Crystal	Symmetry	observed	Theory	Remark	Maximum zone-center phonon frequency (no LO-TO splitting) [1/cm]
Al1 C3 Ta4	P63/mmc	highest zone-centre phonon = 685 cm⁻¹ (α, highest Raman-active mode, E1g, Raman spectroscopy)	revTPSS	without LO-TO splitting	691
rock-salt LiH	-	highest zone-centre phonon = 592 cm⁻¹ (zone-centre TO phonon)	rVV10	without LO-TO splitting	557
TlCl	Pm-3m	zone-centre TO phonon = 63 cm⁻¹ (infrared reflectivity oscillator fit)	GGA-PBE	too near zero to be told from an imaginary frequency; without LO-TO splitting	18
wulfenite (PbMoO4)	I41/a	highest zone-centre phonon = 876 cm⁻¹ (tetragonal wulfenite, powder, Raman spectroscopy)	LAK	without LO-TO splitting	880
1T-PtS2	-	PtS2 (P-3m1): highest zone-centre phonon = 343 cm⁻¹ (film, Raman)	r²SCAN0	without LO-TO splitting	358
β-GaN	-	highest zone-centre phonon = 552 cm⁻¹	SCAN	without LO-TO splitting	547
stannite Cu2CoSnS4	-	-	HSEsol	without LO-TO splitting	366
rock-salt EuSe	-	zone-centre TO phonon = 130 cm⁻¹ (cubic, 4.2 K, Raman scattering)	B3LYP	without LO-TO splitting	110
Cl1 K1	-	highest zone-centre phonon = 145.4 cm⁻¹	AM05	without LO-TO splitting	123
rock-salt BaO	Fm-3m	highest zone-centre phonon = 146 cm⁻¹ (infrared TO mode)	PBE0	without LO-TO splitting	100
zircon-type TmPO4	-	highest zone-centre phonon = 1061 cm⁻¹ (295 K, micro-Raman)	revPBE	without LO-TO splitting	1005
cubic SrTiO3	Pm-3m	highest zone-centre phonon = 544 cm⁻¹ (cubic perovskite, single crystal, 300 K, infrared ellipsometry)	r²SCAN+rVV10	without LO-TO splitting	545
fluorite EuF2	-	-	AM05	without LO-TO splitting	272
orthorhombic Sb2Se3	Pnma	highest zone-centre phonon = 213 cm⁻¹ (at 300 K, by Raman spectroscopy, on a single crystal)	OFR2	without LO-TO splitting	225
1T-TiSe2	P-3m1	-	SCAN	without LO-TO splitting	299
rock-salt RbF	Fm-3m	highest zone-centre phonon = 156 cm⁻¹ (far-infrared reflection)	rVV10	without LO-TO splitting	165